With r²SCAN, we obtain for Pt3Au6ZnHg2 (Cmm2) a longest center-to-vertex distance in the Hg coordination polyhedron of 3.024 Å. Calculations on ordered Cs0.5Rb0.5AsF4 (C2) with MS0 yield a formation energy per atom of -2.41 eV per atom. Calculations on CsCu3S2 (C2/m) with PET-OMat-S (machine-learned potential) (remark: without LO-TO splitting) yield a highest phonon wavenumber at q = 0 (without LO–TO splitting) of 312 1/cm. With RPA@r2SCAN, we obtain for InGeP (Cm) (remark: doubtful: it includes the strain energy of another functional's geometry) a formation energy per atom of 0.27 eV per atom. Calculations on Y2Ge2O7 (yttrium digermanate) (C2/m) with r²SCAN yield a volumetric mass density of 4.659 g/cc, an avg. NN distance rNN of 1.838 Å, a lattice constant a of 7.004 Å, a unit-cell edge length b of 9.138 Å, a c of 4.956 Å and a conventional-cell β of 102.1 degrees. Calculations on In2Al5As4P3 (R3m) (-1% (0001) biaxial strain) with r²SCAN yield a calculated Eg (direct) of 1.677 eV. Calculations on ordered HgAs1.25P0.75 (P1) with HSE yield a transverse sound velocity vt of the polycrystalline aggregate of 2.055 km s⁻¹ and a Debye characteristic temperature from elastic data of 230.4 K. With BEEF-vdW, we obtain for ordered LaMo0.5W0.5N3 (Pm) (remark: doubtful: this method may have relaxed the cell to another structure than the given one) a V/N of 13.8 Å³ per atom. Calculations on MnPtNi2 (C2/m) with PBEsol+DMFT yield a largest local d moment surviving at long times in the paramagnet of 3.679 μB and a maximum instantaneous local moment of a d shell of 3.820 μB. Calculations on HfMo3C2N2 (P-3m1) with LDA yield a density of states within about 0.2 eV of the Fermi energy of 0.250 states/eV per atom. With LDA, we obtain for Rb2K2BeAsP (R3m) a calculated band gap Eg of 0.84 eV. With r²SCAN, we obtain for Cu3VS2Te2 (Cmm2) a Debye characteristic temperature from elastic data of 255.5 K. Calculations on Mg2Mn3O8 (P63mc) with BEEF-vdW yield a V/N of 10.6 Å³ per atom. Calculations on ScGaAlN3 (I4mm) (at 2.5 GPa) with LDA yield a V/N of 9.4 Å³ per atom. Calculations on CuGa3P2Se2 (P-4m2) with r²SCAN yield a V/N of 21.0 Å³ per atom. Measurements on unstrained CrB2 (hexagonal C32 (AlB2-type), P6/mmm) find an ordered moment of 0.5 μB (single crystal, for Cr, neutron scattering). Calculations on AlB2-type chromium diboride (P6/mmm) (sheared by +0.75% between the [1-100] and [11-20] axes) with r2SCAN+SOC yield a density of states within about 0.2 eV of the Fermi energy of 0.399 states/eV per atom, a maximum site-projected spin moment of 2.164 μB and a maximum on-site orbital magnetic moment (absolute value) of 0.010 μB. Calculations on IrCuZnAl (I-4m2) (cell parameters taken from IrCuZnGa) with HSE yield a lowest zone-center optical phonon frequency (negative if imaginary) of 93.79 1/cm. Calculations on CsNaS (P4/nmm) with WC yield a calculated band gap Eg of 2.55 eV. Calculations on SrLi (P4/mmm) with LDA yield a density of states within about 0.4 eV of the Fermi energy of 0.946 states/eV per atom. As measured, Tl3AsSe3 (R3m) at ambient pressure has a volume of 28.50 Å³/atom (diffraction). With PET-MAD-S 1.6 (machine-learned potential), we obtain for Tl3AsSe3 (thallium arsenic selenide) (R3m) (at p = 1 GPa) a V/N of 28.9 Å³ per atom. With GGA-PBEsol, we obtain for Ba3PdO4 (I4/mmm) a B0 of 90 GPa. With GGA-PBEsol, we obtain for CsRbThSrS4 (P2/m) a static εr of 11.0. With PBEsol+DMFT, we obtain for ZrMoCN (P31m) a largest local d moment surviving at long times in the paramagnet of 0.188 μB, a maximum instantaneous local moment of a d shell of 1.753 μB and a mass enhancement m*/m of 1.070. With BLYP, we obtain for Ca3AlAsO3 (P63/mmc) an effective mass of electrons of 0.17 m_0.